DFT results

formula & space group & method & result & experiment \\
\hline
BiInSe3 & Cmc21 & r2SCAN+rVV10 shifted to the HSE06 gap & calculated onset above band gap 0.42 eV; onset of direct absorption at 10 per μm 2.26 eV; direct absorption at 589 nm 4.8 per μm; efficiency of an ideal solar cell 0.5 μm thick by direct absorption 17.8 % & - \\
HgCrSeO$_6$ & C2 & DFT (r2SCAN) & distance to the next valence band of its spin 0.05 eV & - \\
In$_3$SbSe$_2$ & I4/mmm & r2SCAN+rVV10 & states at the Fermi level 0.30 per eV per atom & - \\
NaBi$_2$Cl$_7$ & P-1 & r2SCAN+rVV10 & calculated least direct gap with spin-orbit coupling 3.06 eV & - \\
La2Au3Ga6 & P-62m & DFT (r2SCAN) & formation energy -0.6 eV/atom & - \\
AgCuS & Cmcm & DFT (r2SCAN) & bulk over shear modulus 3.10; longitudinal sound speed 3.45 km/s; transverse sound speed 1.64 km/s; mean sound speed 1.84 km/s; Debye temperature 208 K; minimum lattice thermal conductivity 0.54 W/(m K) & - \\
Rb$_2$KHgF$_6$ & P-1 & DFT (r2SCAN) & electrons per atom (filled shells, F 2p) 5.7; band centre from the valence band top (filled shells, F 2p) -2.14 eV & - \\
gallium borate & Pnma & DFT (r2SCAN) & volume 9 Å³/atom & GaBO3 (R-3c): volume 8.53 Å³/atom (100 K, diffraction) \\
Gd$_4$B$_2$N$_5$ & C2/m & DFT (r2SCAN) & formation energy -1.6 eV/atom & - \\
La$_5$RhZn$_2$ & Pbam & DFT (r2SCAN) & absorption of a small sphere in water (400 to 700 nm) 21 μm²/μm³; absorption of a small sphere in water (700 to 1350 nm) 4.7 μm²/μm³ & - \\
C$_{15}$H$_{11}$AsOS$_2$ & Cc & r2SCAN+rVV10 & electron mass (at 7° from c) 1.4 m_e; electron mass (along b) 3.0 m_e; electron mass (at 7° from the normal to the bc plane) 4.0 m_e & - \\
Ca3Au8Sn & R3m & DFT (r2SCAN) & interband ε2 (0.5 eV) 137; interband ε2 (0.75 eV) 82; interband ε2 (1 eV) 47; interband ε2 (1.25 eV) 37; interband ε2 (1.5 eV) 23; interband ε2 (2 eV) 12 & - \\
Nb$_4$Au$_2$CN & P-3m1 & DFT (r2SCAN) & states at the Fermi level 0.49 per eV per atom & - \\
Y$_4$AsP$_2$Se & P2/m & DFT (r2SCAN) & shear modulus 60.8 GPa; Young's modulus 148 GPa; Poisson ratio 0.22; density 5.03 g/cm³; hydrostatic bulk modulus 87.3 GPa; universal anisotropy index 0.49 & - \\
Y$_4$PtAu$_3$ & Pmm2 & DFT (r2SCAN) & permittivity at 633 nm (ε1) -7.8; permittivity at 633 nm (ε2) 12 & - \\
ScMoC2 & P63/mmc & DFT (r2SCAN) & volume 11 Å³/atom & - \\
TbCoSi$_3$ & I4mm & DFT (r2SCAN) & colour CIELAB (L*) 80; colour CIELAB (a*) 1; colour CIELAB (b*) 1; colour CIELAB (C*) 1 & - \\
SrZnIn3 & I4mm & DFT (r2SCAN) & reflectance (450 nm) 67 %; reflectance (550 nm) 58 %; reflectance (633 nm) 60 %; reflectance (650 nm) 61 % & - \\
Ni3Pt & Pmmm & DFT (r2SCAN) & permittivity at 633 nm (ε1) -15; permittivity at 633 nm (ε2) 23 & - \\
La2Rh3IrGe4 & P-4m2 & DFT (r2SCAN) & interband ε2 (3 eV) 11; interband ε2 (5 eV) 8.7 & - \\
W2MoCr & P4/mmm & DFT (r2SCAN) & permittivity at 633 nm (ε1) 4.4; permittivity at 633 nm (ε2) 25 & - \\
K$_2$SrZn$_3$F$_{12}$ & R-3m & hybrid DFT (HSE06) & sizes of the largest moments within atomic spheres (Zn) 0.21 μB; sizes of the largest moments within atomic spheres (F) 0.16 μB & - \\
MgMnP & Pnma & DFT (r2SCAN) & states at the Fermi level per eV per atom of its element (Mn 3d) 0.57; states at the Fermi level per eV per atom of its element (P 3p) 0.11 & - \\
Sc$_2$Ru$_3$Al & Cmmm & DFT (r2SCAN) & shear modulus 68.0 GPa; Young's modulus 180 GPa; Poisson ratio 0.32; density 7.61 g/cm³; hydrostatic bulk modulus 169 GPa; universal anisotropy index 0.06 & - \\